DFT (LDA) predicts that Na substituting for Bi in tetradymite-type Bi2Te2Se in R-3m (1 in 14) has a computed widest DOS gap near the Fermi level E$_{F}$ of 0.449 eV and a computed energy separation between the highest filled and lowest empty states of 0.000 eV. Experiment gives Bi2Te2Se (R-3m) a band gap of 0.3 eV (n-type). PBEsol+U gives monoclinic SnTa$_{2}$O$_{6}$ in C2/c a computed widest DOS gap near the Fermi level E$_{F}$ of 2.167 eV and a computed energy separation between the highest filled and lowest empty states of 2.167 eV. r2SCAN+rVV10 predicts that a substitutional Ba impurity at the Rb site in monoclinic NbRbOBr$_{4}$ in C2 (substitution level 1/4) has a computed widest DOS gap near the Fermi level E$_{F}$ of 1.790 eV and a computed energy separation between the highest filled and lowest empty states of 0.000 eV. DD-r2SCANH+SOC gives a neutral Ga-on-Al antisite (site 2 of 3) in ScGa4Al3N8 in Cm (32-atom cell) a computed widest DOS gap near the Fermi level E$_{F}$ of 4.455 eV and a computed energy separation between the highest filled and lowest empty states of 4.455 eV. DFT-HSE06 predicts that a substitutional As impurity at the Ge site in monoclinic AlSr$_{2}$GeP in P2$_{1}$/m (substitution level 1/8) has a computed widest DOS gap near the Fermi level E$_{F}$ of 0.751 eV and a computed energy separation between the highest filled and lowest empty states of 0.000 eV. CAM-B3LYP predicts that chalcopyrite SnZnAs$_{2}$ has a computed widest DOS gap near the Fermi level E$_{F}$ of 2.809 eV and a computed energy separation between the highest filled and lowest empty states of 2.809 eV. In the lab, SnZnAs2 (I-42d) shows a band gap of 0.73 eV. DFT-HSE06 gives rocksalt BaO a computed widest DOS gap near the Fermi level E$_{F}$ of 3.298 eV and a computed energy separation between the highest filled and lowest empty states of 3.298 eV. In experiments on it, the band gap is 3.98 eV (NaCl structure, 2 K, direct, at X). DFT-HSE06 gives a neutral As monovacancy in monoclinic HfAsO$_{4}$F in C2/m (28-atom simulation cell) a computed widest DOS gap near the Fermi level E$_{F}$ of 3.079 eV, a computed energy separation between the highest filled and lowest empty states of 3.079 eV, a total magnetization of the cell of 1 μB and a highest spin moment of any atom of 0.845 μB. DFT-PBEsol gives a substitutional Ni impurity at the Si site in chalcopyrite MgSiP$_{2}$ in I$\bar{4}$2d (substitution level 1/16) a computed widest DOS gap near the Fermi level E$_{F}$ of 0.353 eV and a computed energy separation between the highest filled and lowest empty states of 0.070 eV. As measured, undoped MgSiP2 (chalcopyrite, I-42d) has a band gap of 2.34 eV (UV-vis-NIR transmittance). M05 predicts that monoclinic HgCu$_{2}$SiS$_{2}$Te$_{2}$ in C2 has a computed widest DOS gap near the Fermi level E$_{F}$ of 2.009 eV and a computed energy separation between the highest filled and lowest empty states of 2.009 eV. RS-DDH gives orthorhombic CuKS in Pnma a computed widest DOS gap near the Fermi level E$_{F}$ of 3.974 eV and a computed energy separation between the highest filled and lowest empty states of 3.974 eV. DFT-r2SCAN predicts that a substitutional Cd impurity at the Cu site in monoclinic CuNaKAs in P2$_{1}$/m (substitution level 1/8) has a computed widest DOS gap near the Fermi level E$_{F}$ of 0.829 eV and a computed energy separation between the highest filled and lowest empty states of 0.000 eV. DFT-HSE06 gives Bi substituting for Sb in Mg2InSbO6 in R3 (25% Bi) a computed widest DOS gap near the Fermi level E$_{F}$ of 3.583 eV and a computed energy separation between the highest filled and lowest empty states of 3.583 eV. DFT-HSE06 gives a neutral H monovacancy (site 1 of 2) in trigonal FeAcNaH$_{6}$ in P3m1 (27-atom simulation cell) a computed widest DOS gap near the Fermi level E$_{F}$ of 1.483 eV, a computed energy separation between the highest filled and lowest empty states of 1.483 eV, a total magnetization of the cell of 1 μB and a highest spin moment of any atom of 0.414 μB. GW (G0W0@PBE) gives antifluorite Na$_{2}$Se a computed widest DOS gap near the Fermi level E$_{F}$ of 3.625 eV and a computed energy separation between the highest filled and lowest empty states of 3.625 eV. PBE0 gives a substitutional S impurity at the O site (site 1 of 6) in monoclinic CoI$_{2}$O$_{6}$ in P2$_{1}$ (substitution level 1/24) a computed widest DOS gap near the Fermi level E$_{F}$ of 4.588 eV, a computed energy separation between the highest filled and lowest empty states of 4.588 eV, a total magnetization of the cell of 12 μB and a highest spin moment of any atom of 2.715 μB. Experimentally, undoped CoI2O6 (P21) has a band gap of 3.7 eV (powder, optical absorption edge). HISS gives a substitutional Sn impurity at the Si site in tetragonal In$_{6}$ZnSiN$_{8}$ in P$\bar{4}$2m (substitution level 1/4) a computed widest DOS gap near the Fermi level E$_{F}$ of 1.506 eV and a computed energy separation between the highest filled and lowest empty states of 1.506 eV. DFT (LDA) predicts that As substituting for P in MgZnSi2P4 in I-4 (1 in 16) has a computed widest DOS gap near the Fermi level E$_{F}$ of 1.250 eV and a computed energy separation between the highest filled and lowest empty states of 1.250 eV. DD-r2SCANH predicts that a substitutional As impurity at the O site (next to 1 Bi and 2 Mg) in monoclinic Bi$_{2}$MgO$_{4}$ in C2/m (substitution level 1/16) has a computed widest DOS gap near the Fermi level E$_{F}$ of 1.371 eV, a computed energy separation between the highest filled and lowest empty states of 1.371 eV, a total magnetization of the cell of 1 μB and a highest spin moment of any atom of 0.526 μB. HSEsol gives a substitutional Sr impurity at the Hf site in scheelite HfGeO$_{4}$ (substitution level 1/4) a computed widest DOS gap near the Fermi level E$_{F}$ of 4.670 eV, a computed energy separation between the highest filled and lowest empty states of 0.482 eV, a total magnetization of the cell of 2 μB and a highest spin moment of any atom of 0.377 μB. DFT-HSE06 gives a substitutional I impurity at the S site (site 1 of 2) in triclinic GaPO$_{2}$S$_{2}$ in P1 (substitution level 1/12) a computed widest DOS gap near the Fermi level E$_{F}$ of 1.565 eV, a computed energy separation between the highest filled and lowest empty states of 1.390 eV, a total magnetization of the cell of 1 μB and a highest spin moment of any atom of 0.127 μB. DFT-r2SCAN gives a neutral Zn-on-Cd antisite defect (site 2 of 2) in orthorhombic ZnCdS$_{2}$ in Pmm2 (24-atom simulation cell) a computed widest DOS gap near the Fermi level E$_{F}$ of 1.900 eV and a computed energy separation between the highest filled and lowest empty states of 1.900 eV. TASK predicts that a substitutional W impurity at the Cr site (site 1 of 2) in tetragonal Cr$_{2}$BiAgO$_{8}$ in I$\bar{4}$ (substitution level 1/8) has a computed widest DOS gap near the Fermi level E$_{F}$ of 1.512 eV and a computed energy separation between the highest filled and lowest empty states of 1.512 eV. SCAN predicts that a substitutional Se impurity at the Br site in tetragonal AcOBr in P4/nmm (25% Se-doped) has a computed widest DOS gap near the Fermi level E$_{F}$ of 3.477 eV and a computed energy separation between the highest filled and lowest empty states of 0.191 eV. DFT-HSE06 gives a neutral Te-on-In antisite defect in a sheet of InAuTe$_{2}$ (32-atom simulation cell) a computed widest DOS gap near the Fermi level E$_{F}$ of 1.024 eV, a computed energy separation between the highest filled and lowest empty states of 1.024 eV, a total magnetization of the cell of 1 μB and a highest spin moment of any atom of 0.347 μB. DFT-PBEsol gives rhombohedral NbBiSr$_{2}$O$_{6}$ in R3 a computed widest DOS gap near the Fermi level E$_{F}$ of 3.088 eV and a computed energy separation between the highest filled and lowest empty states of 3.088 eV. DFT-HSE06 predicts that a neutral H interstitial in Sn2Sb2Te5 in P-3m1 (36-atom cell) has a computed widest DOS gap near the Fermi level E$_{F}$ of 0.201 eV and a computed energy separation between the highest filled and lowest empty states of 0.000 eV. DFT-HSE06 predicts that a substitutional Lu impurity at the Sr site in orthorhombic SrS$_{3}$ in Aea2 (25% Lu-doped) has a computed widest DOS gap near the Fermi level E$_{F}$ of 0.868 eV, a computed energy separation between the highest filled and lowest empty states of 0.868 eV, a total magnetization of the cell of 1 μB and a highest spin moment of any atom of 0.198 μB. DFT-HSE06 predicts that tetragonal PbSe$_{2}$ in I4/mcm has a computed widest DOS gap near the Fermi level E$_{F}$ of 0.290 eV and a computed energy separation between the highest filled and lowest empty states of 0.290 eV. DFT-r2SCAN predicts that hexagonal Rb$_{3}$OI in P6$_{3}$/mmc has a computed widest DOS gap near the Fermi level E$_{F}$ of 1.355 eV and a computed energy separation between the highest filled and lowest empty states of 1.355 eV. DFT-HSE06 gives a substitutional Si impurity at the As site (site 3 of 5) in orthorhombic Ga$_{2}$In$_{4}$PAs$_{5}$ in Pmm2 (substitution level 1/10) a computed widest DOS gap near the Fermi level E$_{F}$ of 0.433 eV and a computed energy separation between the highest filled and lowest empty states of 0.000 eV. DFT-r2SCAN gives a neutral Sn monovacancy in orthorhombic SnCuScS$_{3}$ in Cmc2$_{1}$ (36-atom simulation cell) a computed widest DOS gap near the Fermi level E$_{F}$ of 1.445 eV and a computed energy separation between the highest filled and lowest empty states of 0.000 eV.